Nb3Si2 (P4/mbm), Pt substitutional on Si (Pt_Si), 1 out of 12; vdW-DF-cx; density of states within about 0.4 eV of the Fermi level: 0.527 states/eV per atom
beta-Ti3Au, Cr substitutional on Au (Cr_Au), 1 out of 8; DFT-PBEsol; density of states within about 0.4 eV of the Fermi level: 1.209 states/eV per atom
Cs2Mo3As3 (P-6m2), Pb substitutional on As (Pb_As) (site 2 of 2), 1 out of 12; DFT-r2SCAN; lattice constant a: 10.94 Å; lattice constant c: 4.460 Å; mean distance from the doped site to its 4 nearest neighbours: 2.960 Å; change in volume per atom: 1.851 %
IrCo4Pt (P-3m1), (10-10) surface plane, 4.5 Å thick; DFT-PBEsol; magnetic moment: 1.36 μB/atom
Zr4PtAg (P4/mmm), (1 1 0) surface plane, 9.4 Å thick; MS-PBEl; density of states within about 0.2 eV of the Fermi level: 1.067 states/eV per atom
Eu2GeAs2 (Cmc21); DFT-PBEsol; volume: 24.0 Å³/atom
La6Cu3Zn10In2Ga9 (P1), middle pair; DFT-r2SCAN (remark: doubtful); interaction energy of the pair (negative for attraction): 0.196 eV
HfZrBi (I4mm); MACE-MPA-0 (machine-learned potential); bulk modulus: 107 GPa
Bi5SbTe4S5 (Cm); r2SCAN+D3(BJ); energy of mixing from Bi5SbTe9 and Bi5SbS9 in the Cm structure: 23.42 meV/atom
triclinic ruthenium tetraphosphide; MGGAC; theoretical band gap: 1.72 eV [experiment: band gap 0.64 eV (h, triclinic, powder, 400 to 550 K, thermal gap, twice the resistivity activation energy, resistivity vs temperature)]
ScAgCuIn (F-43m); PET-MAD-S 1.6 (machine-learned potential); lowest optical phonon at the zone centre (negative if imaginary): 100.7 cm⁻¹
Sc2NiAl4Ge2 (I4/mmm), (101) surface, 7.8 Å film; DFT-r2SCAN; work function: 4.17 eV
Ti2NiAl (I4/mmm); DFT-PBEsol; elastic constant C33: 165.0 GPa; elastic constant C44: 102.0 GPa; Poisson's ratio (Hill average): 0.298; longitudinal speed of sound in a polycrystal: 6.481 km/s; transverse speed of sound in a polycrystal: 3.476 km/s; elastic Debye temperature: 477.1 K
YCoRuGe2 (I-4m2), (1 0 0) surface plane, 10.1 Å thick; DFT-HSE06; theoretical band gap: 0.00 eV
Ag3AuSn2Ti2Te8 (C2); DFT-r2SCAN; density: 5.840 g/cm³; mean distance to the nearest neighbour: 2.705 Å; lattice constant a: 9.777 Å; lattice constant b: 12.30 Å; lattice constant c: 8.861 Å; β of the conventional cell: 90.12 °
CsAgTeS3 (P21/c), Cd substitutional on Ag (Cd_Ag), 1 out of 4; DFT-r2SCAN; substitution energy: -0.11 eV
CaLa2Zn (P4/mmm), neutral Zn-site vacancy (V_Zn), cell size N_atoms = 32; DFT-HSE06; density of states within about 0.4 eV of the Fermi level: 0.822 states/eV per atom
Sr2SnS3 (C2/c), (0 0 1) surface plane, 7.9 Å thick; SG4 (remark: doubtful: it includes the strain energy of another functional's geometry); surface energy: 0.42 J/m2
Rb2Te5 (C2/m), (0 0 1) surface plane, 5.1 Å thick; r2SCAN+rVV10; ionization potential: 3.47 eV
PtNi2CuAl4 (P4mm); optB86b-vdW; density of states within about 0.4 eV of the Fermi level: 0.345 states/eV per atom
CaMgSb2 (Pmmn), neutral interstitial H (H_i), 32-site supercell, all Δμ = 0 relative to the elemental phases; DFT-PBEsol (remark: doubtful: the cells may differ in a second way, such as a distortion that only some of them made, so their differences needn't come from the stated change); formation energy: 0.57 eV
V3Ag2SbS6 (P31m), P substitutional on S (P_S) (3-fold site), 1 out of 18; DFT-r2SCAN; density of states within about 0.4 eV of the Fermi level: 0.574 states/eV per atom
Mo2Ga2C (P63/mmc), Si substitutional on Ga (Si_Ga), 1 out of 16; DFT-r2SCAN (remark: doubtful); substitution energy: 0.02 eV
FeCo6Ni2 (Immm), (1 1 0) surface plane, 9.3 Å thick; DFT-r2SCAN; mean distance to the nearest neighbour: 2.368 Å; distance between the film's outermost nuclei: 8.233 Å; shortest distance between two atoms: 2.288 Å
Mn8Os2SiGe (C2/m); DFT-HSE06 (remark: doubtful: it includes the strain energy of another functional's geometry); energy of mixing from Mn4OsGe and Mn4OsSi in the Cmmm structure: -6.023 meV/atom
Sr2CuO2ClI (I4mm), (1 0 0) surface plane, 4.0 Å thick; PBEsol+DMFT; largest lasting moment of a d shell in the paramagnet: 0.871 μB; largest instantaneous moment of a d shell: 0.947 μB
Sc4FeGa3 (P4/mmm), (110) surface, 9.1 Å film; DFT-HSE06 (remark: doubtful); work function: 3.80 eV
SnGe (R3m), neutral Ge interstitial (Ge_i), cell size N_atoms = 32; DFT-PBEsol; density of states within about 0.4 eV of the Fermi level: 0.190 states/eV per atom
α-molybdic oxide, Li substitutional on Mo (Li_Mo), x_Li = 12.5%; DFT-HSE06 (remark: doubtful); theoretical widest gap near the Fermi level: 1.213 eV [experiment: undoped MoO3 (orthorhombic layered, Pnma): band gap 3.0 eV]
Hf2Zr2NbN5 (I4mm), (1 1 0) surface plane, 9.0 Å thick; DFT-HSE06 (remark: doubtful: it includes the strain energy of another functional's geometry); surface energy: 1.45 J/m2
ZrCu4Al (F-43m), Si substitutional on Al (Si_Al), 1 out of 4; DFT-HSE06; density of states within about 0.4 eV of the Fermi level: 0.493 states/eV per atom
MgScRhZn (F-43m); MACE-MPA-0 (machine-learned potential); lowest optical phonon at the zone centre (negative if imaginary): 80.92 cm⁻¹